Calculated properties

Q: What does r2SCAN+rVV10 give for SrZnAsBr in R-3m?
A: The average electron effective mass is 0.15 mₑ.

Task: estimate the r2SCAN meta-GGA result for MgNa2S2 in Ibam, #72.
Answer: occupation n_3p per S atom 5.4 and centroid of the occupied S 3p PDOS (E_VBM = 0) -1.06 eV

Q: What does r2SCAN+rVV10 give for C10H8CoN6O4S2 in P-1, #2?
A: The B/G is 2.37, the longitudinal speed of sound is 4.02 km s⁻¹, the shear sound velocity is 2.09 km s⁻¹, the average acoustic velocity is 2.34 km s⁻¹, the Debye temperature θD is 315 K and the minimum lattice thermal conductivity κ_min is 0.93 W/mK.

Task: estimate the r2SCAN meta-GGA result for CoCuNiS4 in Imma, #74.
Answer: bare Drude plasma energy 1.52 eV, unscreened plasma energy (minimum over polarisation directions) 1.44 eV, lowest volume plasmon energy Ep 21.64 eV, solar absorptance of an opaque sample 53 %, T_vis of a 10 nm film 26 % and spectral width of the hyperbolic regime 0.00 eV

Q: What does r2SCAN+rVV10 shifted to the HSE06 gap give for AsBiCs4Cu2 in Amm2, #38?
A: The refractive index extrapolated to infinite wavelength is 2.63, the high-frequency relative permittivity is 6.93, the 589 nm refractive index is 3.44, the static electronic birefringence is 0.342, the double refraction for 589 nm light is 1.003 and the direct absorption edge (α = 1 μm⁻¹) is 1.83 eV.

Task: estimate the r2SCAN meta-GGA result for Au2NiSr8 in C2/m, #12.
Answer: formation energy per atom -0.29 eV per atom

Q: What does r2SCAN+rVV10 give for CsCeCdS3 in Cmcm?
A: The electron DOS mass mde is 23 mₑ, the effective density of states in the conduction band at room temperature is 2.8e+21 per cm³, the separation between the lowest conduction band and the next one of the same spin is 0.00 eV, the hole DOS effective mass is 29 mₑ, the valence band effective density of states Nv at room temperature is 4e+21 per cm³ and the energy offset ΔE to the next same-spin valence band is 0.00 eV.

Task: estimate the r2SCAN meta-GGA result for Li3Mn2USe6 in C2/m.
Answer: manganese site moment 4.39 μ_B and uranium site moment 1.56 μ_B

Task: estimate the r2SCAN+U result for vanadium(III) sulfate in C2/c, #15.
Answer: Curie point 12 K, TMF 17 K, Weiss temperature θW 17 K, width of the magnon spectrum 7.6 meV, Dsw 15 meV Å² and exchange stiffness A 0.12 pJ/m

Task: estimate the r2SCAN meta-GGA result for the 99Ru Mössbauer spectrum of Na2Mg2RuH8 in Pbam.
Answer: δ(Ru) relative to metallic Ru -0.19 mm/s, Ru quadrupole coupling constant 0.36 mm/s, main component Vzz of the EFG tensor at Ru 4.67 ×10²¹ V/m² and Ru-site field-gradient asymmetry parameter 0.41

Q: What does r2SCAN+rVV10 give for C16H11OCl in P1, #1?
A: The elastic constant C11 is 16.1 GPa, the elastic constant C12 is 7.2 GPa, the elastic constant C13 is 7.1 GPa, the elastic constant C22 is 25.1 GPa, the elastic constant C23 is 10.7 GPa and the elastic constant C33 is 23.9 GPa.

Task: estimate the r2SCAN+rVV10 result for CaCl5CuRb2 in Cmc21, #36.
Answer: average electron effective mass 0.44 mₑ

Q: What does r2SCAN+U give for alpha-PbCl2-type manganese(II) fluoride?
A: The average electron effective mass is 0.48 mₑ.

Q: What does HSE06 hybrid DFT give for BaCu2Se6Te2 in P-1, #2?
A: The theoretical smallest direct gap is 0.56 eV, the theoretical band-gap energy (incl. SOC) is 0.41 eV and the theoretical minimum direct band gap with spin-orbit coupling is 0.57 eV.

Q: What does HSE06 hybrid DFT give for VMoTe4 in Cm?
A: The magnitude of the largest V magnetic moment within atomic spheres is 1.35 μ_B, the magnitude of the largest Mo magnetic moment within atomic spheres is 0.57 μ_B and the magnitude of the largest Te magnetic moment within atomic spheres is 0.10 μ_B.

Task: estimate the r2SCAN+rVV10 result for ClPS2Sr4 in I4/mmm, #139.
Answer: nearest-neighbour Sr–P distance 2.92 angstrom, nearest-neighbour Sr–Cl distance 3.03 angstrom and nearest-neighbour Sr–S distance 3.03 angstrom

Task: estimate the r2SCAN with spin–orbit coupling result for MnCoSb in Fm-3m.
Answer: spin-only magnetisation 0.86 T
Measurements on it find a saturation moment per atom of 1.333 μB (magnetization).

Q: What does r2SCAN meta-GGA give for B20Ni21Zn2 in I4/mmm, #139?
A: The resistivity × MFP, worst axis is 34.7 ×10⁻¹⁶ Ω m².

Task: estimate the r2SCAN+U result for F6PuTi in P-1, #2.
Answer: main component Vzz of the EFG tensor at Ti 7.20 ×10²¹ V/m², Ti-site field-gradient asymmetry parameter 0.35, Ti NQCC (absolute value) 43.0 MHz and highest pure quadrupole resonance frequency of titanium 9.09 MHz

Q: What does r2SCAN meta-GGA give for scandium carbodiimide in R-3c, #167?
A: The occupation n_3d per Sc atom is 1.3, the centroid of the occupied Sc 3d PDOS (E_VBM = 0) is -3.29 eV, the occupation n_2p per C atom is 1.9, the centroid of the occupied C 2p PDOS (E_VBM = 0) is -4.47 eV, the occupation n_2p per N atom is 4.0 and the centroid of the occupied N 2p PDOS (E_VBM = 0) is -3.08 eV.

Q: What does r2SCAN meta-GGA give for Mo13W2 in P-1, #2?
A: The first-neighbor distance r(Mo–Mo) is 2.72 angstrom and the nearest-neighbour W–Mo distance is 2.73 angstrom.

Q: What does HSE06 hybrid DFT give for strontium diazenide in I4/mmm, #139?
A: The theoretical smallest direct gap is 1.70 eV.

Task: estimate the r2SCAN+rVV10 result for RbLiRuCl6 in P312.
Answer: nearest-neighbour Ru–Cl distance 2.34 angstrom, nearest-neighbour Li–Cl distance 2.50 angstrom and nearest-neighbour Rb–Cl distance 3.23 angstrom

Task: estimate the r2SCAN meta-GGA result for the 193Ir Mössbauer spectrum of Co3Ni2Ir3 in C2/m.
Answer: average Mössbauer isomer shift (IS) referenced to iridium metal 0.67 mm/s

Task: estimate the r2SCAN+rVV10 result for C14H12N2NiO2 in P21/c, #14.
Answer: mean Bader effective charge QB of N -1.25 e, mean Bader effective charge QB of H 0.12 e, mean Bader effective charge QB of Ni 1.07 e, mean Bader effective charge QB of C 0.16 e and mean Bader effective charge QB of O -1.17 e

Task: estimate the r2SCAN meta-GGA result for GaSn6Sr2 in Amm2, #38.
Answer: theoretical band-gap energy (incl. SOC) 0.00 eV

Q: What does r2SCAN+rVV10 give for C22H18N4O4 in P-1?
A: The effective electron mass at 16° to the a direction is 1.8 mₑ, the me* at 18° from b is 2.9 mₑ and the effective mass of electrons at an angle of 2° to the normal of the ab plane is 10 mₑ.

Task: estimate the r2SCAN+rVV10 result for Rb4Zr6CCl18 in C2/m.
Answer: hull distance 0.0 meV per atom, E_coh per atom 4.65 eV per atom and mass density 3.29 g/cm^3

Q: What does r2SCAN+rVV10 shifted to the HSE06 gap give for FrLuSe2 in R-3m, #166?
A: The real part of the refractive index at 589 nm with the electric field perpendicular to c is 2.51 and the index of refraction along c at a wavelength of 589 nm is 2.47.

Q: What does r2SCAN meta-GGA give for Al8Au3Y3 in C2/m, #12?
A: The elastic constant C11 is 195 GPa, the elastic constant C12 is 64.8 GPa, the elastic constant C13 is 42.8 GPa, the elastic constant C22 is 171 GPa, the elastic constant C23 is 80.7 GPa and the elastic constant C33 is 152 GPa.

Task: estimate the r2SCAN+U result for Ac3Al2O9V in P-3m1, #164.
Answer: average electron effective mass 9.40 mₑ

Task: estimate the r2SCAN meta-GGA result for B4OsTb in Pbam, #55.
Answer: elastic constant C44 175 GPa, elastic constant C55 188 GPa and elastic constant C66 229 GPa